First-principles data

We ran LDA on the (010) facet of monoclinic HfZrO₄ (P2₁/m, #11) (7.2 Å thick) and found that its conduction band minimum below the vacuum level is 2.81 eV.

We ran r²SCAN on hafnium-site vanadium (6-fold site) in tetragonal Hf₃Ge₂ (P4/mbm, #127) (sublattice concentration 1/18) and found that its DOS within ~0.4 eV of E_F is 0.570 states/eV per atom.

When monoclinic MoV₃O₈ (Cm, #8) is calculated with GGA-PBE, the formation energy per atom is -2.21 eV/atom.

When rhombohedral Bi₂Te₃ (R-3m, #166) is calculated with PBE+D4, the calculated widest gap in the density of states around E_F is 0.247 eV and the calculated ε(lowest unoccupied) − ε(highest occupied) is 0.247 eV. As measured, it has a band gap of 0.13 eV (tetradymite-type, 300 K).

We ran GGA-PBEsol on a sheet of 3R-MoS2 (R3m) (4 layers) (remark: doubtful) and found that its conduction band minimum below the vacuum level is 4.40 eV. Experiment gives MoS2 (P63/mmc) an electron affinity of 4 eV.

We ran r²SCAN on the (11-20) surface of GeS (R3m) (15.0 Å film) and found that its ionization potential (IP) is 4.82 eV. As measured, GeS (orthorhombic layered, Pnma) has an ionisation energy of 5.74 eV (XPS).

We ran revPBE on the (110) facet of tetragonal TiNbRu₂ (P4/mmm, #123) (8.6 Å thick) and found that its workfunction is 4.30 eV.

We ran PBE+D3(BJ) on a neutral magnesium-site vacancy (V_Mg) (site 2 of 2) in monoclinic Mg₃Zn₂O₅ (C2/m, #12) (30-atom simulation cell, with respect to the elemental phases) (remark: doubtful: it includes the strain energy of another functional's geometry) and found that its defect formation enthalpy ΔH_f is 7.58 eV.

When Y2HfB6 (R-3m) is calculated with GGA-PBEsol, the mass density is 7.019 g/cm^3, the average distance from each atom to its closest neighbor is 2.085 Å, the unit-cell edge length a is 5.587 Å, the c-axis lattice parameter is 11.06 Å, the average bond length from Y to its 12 closest atoms is 2.624 Å and the average bond length from Hf to its 12 closest atoms is 2.613 Å.

When rhombohedral HgZnSSe (R3m, #160) is calculated with Stillinger-Weber (force field), the bulk elastic modulus is 71 GPa.

When the (10-10) facet of trigonal In₆PN₅ (P31m, #157) (5.5 Å thick) is calculated with GGA-PBEsol, the conduction band minimum below the vacuum level is 4.42 eV.

When Ge3Si3N8 (Pm) is calculated with GGA-PBEsol, the unit-cell edge length a is 7.815 Å, the b lattice parameter is 2.995 Å and the c-axis lattice parameter is 7.845 Å.

We ran Stillinger-Weber (force field) on the (11-20) surface of CdZnSe2 (R3m) (8.4 Å film) and found that its surface energy per unit area is 0.83 J/m2.

When cubic Sr₂OsH₆ (Fm-3m, #225) is calculated with r2SCAN+SOC, the V/N is 12.3 Å³ per atom.

We ran PET-OMAD-S (machine-learned potential) on the (0001) surface of AuAg3 (P63/mmc) (9.6 Å film) and found that its surface energy per unit area is 0.97 J/m2.

We ran GGA-PBE on monoclinic Nb₂O₅ (P2₁/m, #11) (remark: doubtful) and found that its hole effective mass (harmonic mean over directions) is 3.741 m_0.

When zinc-site iron (Fe_Zn) (site 4 of 4) in trigonal MgZn₂O₃ (P3m1, #156) (25% Fe doping) is calculated with HSE06, the calculated widest gap in the density of states around E_F is 1.448 eV, the calculated ε(lowest unoccupied) − ε(highest occupied) is 0.000 eV, the total spin moment m_s of the cell is 4.08 Bohr magnetons and the max. atomic spin moment m_s is 3.785 Bohr magnetons. When MgZn2O3 (alloy, P63mc) is measured, the band gap is 3.99 eV (film, optical transmission).

We ran GGA-PBEsol on the (0001) facet of corundum-type In₂O₃ (R-3c, #167) (9.8 Å thick) and found that its calculated E_g (direct) is 1.289 eV. When bulk In2O3 (cubic bixbyite, Ia-3) is measured, the band gap is 2.7 eV (single crystal, photoemission).

We ran GGA-PBE on fluorite MgF₂ and found that its V/N is 10.3 Å³ per atom. Measurements on MgF2 (P42/mnm) find a volume of 10.87 Å³/atom (diffraction).

We ran PBE+D3(BJ) on a 2D slab of monoclinic TiVTe₄ (P2/m, #10) (2-layer) and found that its magnetic moment per atom is 0.20 μ_B/atom.

When L10 PdPt is calculated with EAM (force field), the ΔE_mix vs. Fm-3m Pd and Fm-3m Pt is 12.12 meV per atom.

We ran GGA-PBEsol on monoclinic Y₂Sc₂InN₅ (Cm, #8) and found that its unit-cell edge length a is 10.40 Å, its b lattice parameter is 4.684 Å and its c-axis lattice parameter is 7.371 Å.

When the (0001) surface of Ni2In3 (P-3m1) (15.8 Å film) is calculated with GGA-PBEsol, the average distance from each atom to its closest neighbor is 2.621 Å, the film thickness (nucleus to nucleus) is 14.29 Å and the minimum nearest-neighbour distance is 2.600 Å.

When AlGa3P4 (P-43m) is calculated with GGA-PBEsol, the isotropic aggregate V_P is 6.436 km s⁻¹, the transverse acoustic velocity v_T in polycrystalline form is 3.711 km s⁻¹ and the Debye temperature from elastic wave velocities is 450.6 K.

We ran GGA-PBE on the (001) facet of scheelite-type PbWO₄ (9.2 Å thick) and found that its ionization potential (IP) is 7.26 eV.

When the (100) facet of tetragonal GeO₂ (6.7 Å thick) is calculated with PBEsol+D3(BJ), the ionization potential (IP) is 8.45 eV.

We ran MACE-MPA-0 (machine-learned potential) on monoclinic Zr₂SnGeSi₂N₈ (Pm, #6) (remark: doubtful: the cell and its end members may not have kept one structure) and found that its enthalpy of mixing ΔH_mix from the Pm end members Sn₃GeSi₂N₈ and Zr₃GeSi₂N₈ is 12.14 meV per atom.

We ran optB86b-vdW on cubic VNiSi (F-43m, #216) and found that its max. atomic spin moment m_s is 0.779 Bohr magnetons.

We ran WC on the (100) facet of monoclinic AgIn (C2/m, #12) (9.6 Å thick) (remark: doubtful: it includes the strain energy of another functional's geometry) and found that its surface energy per unit area is 0.73 J/m2.

When germanium-site gallium (Ga_Ge) (site 3 of 3) in orthorhombic Ge₃SiO₈ (Pmmm, #47) (sublattice concentration 1/12) is calculated with PET-OMAD-S+D3(BJ) (machine-learned potential), the substitutional energy is 0.66 eV.

When the (110) surface of CoRh (P4/mmm) (7.5 Å film) is calculated with GGA-PBE, the average distance from each atom to its closest neighbor is 2.462 Å, the film thickness (nucleus to nucleus) is 5.665 Å and the minimum nearest-neighbour distance is 2.355 Å.

When the (11-20) facet of hexagonal Hf₃Zr (P-6m2, #187) (8.0 Å thick) is calculated with PET-OMat-S (machine-learned potential), the surface energy per unit area is 1.80 J/m2.